Formula, Symmetry, System, expt., Functional, Remark, Result
MgLaYO4, "I4mm, no. 107", -, -, r2SCAN, -, volume 12.7 Å³ per atom
AlBNP, "P3m1, no. 156", biaxially strained by +2% in the (0001) plane, -, GW (G₀W₀@PBE), -, calculated band gap 2.15 eV
Bi3Sb, "R3m, no. 160", biaxially strained by +1.5% in the (0001) plane, -, LDA, -, calculated band gap 0.00 eV
MnGe2, "Fmmm, no. 69", -, -, PBEsol, not the ground state, volume 14.1 Å³ per atom
LaYTe6, "Amm2, no. 38", biaxially strained by +2.4% in the (001) plane, -, PBE+D3(BJ), -, lattice constant a 4.423 Å; lattice constant b 4.421 Å; lattice constant c 25.23 Å; density 6.687 g/cm³; mean distance to the nearest neighbour 3.168 Å; shortest distance from La to its first shell of neighbours 3.268 Å
GaAl2AsSb2, "P3m1, no. 156", -, -, LDA, -, elastic constant C13 31.61 GPa; elastic constant C33 121.4 GPa; elastic constant C44 29.80 GPa; Poisson's ratio (Hill average) 0.263; Vickers hardness (empirical estimate) 5.171 GPa; longitudinal speed of sound in a polycrystal 4.805 km/s
SrCaSn2O6, "P4/mmm, no. 123", -, -, r2SCAN, -, calculated smallest direct gap 3.326 eV
NaV3Ni2O8, Cm, -, -, PBE+U, -, volume 11.3 Å³ per atom
1T-titanium ditelluride, "P-3m1, no. 164", at 1 GPa, TiTe2 (P-3m1) at ambient pressure: volume = 26.76 Å³/atom (diffraction), PBE+D3(BJ), -, volume 24.6 Å³ per atom
Cd4Sb2O, "I4/mmm, no. 139", -, -, LAK, -, density of states within about 0.2 eV of the Fermi level 0.162 states/eV per atom
LiInO2, I41/amd, +2% uniaxial strain along [001], -, r2SCAN, -, calculated smallest direct gap 3.166 eV
cubic EuNbO3, -, -, -, PBEsol, -, net magnetic moment 1.36 μB per atom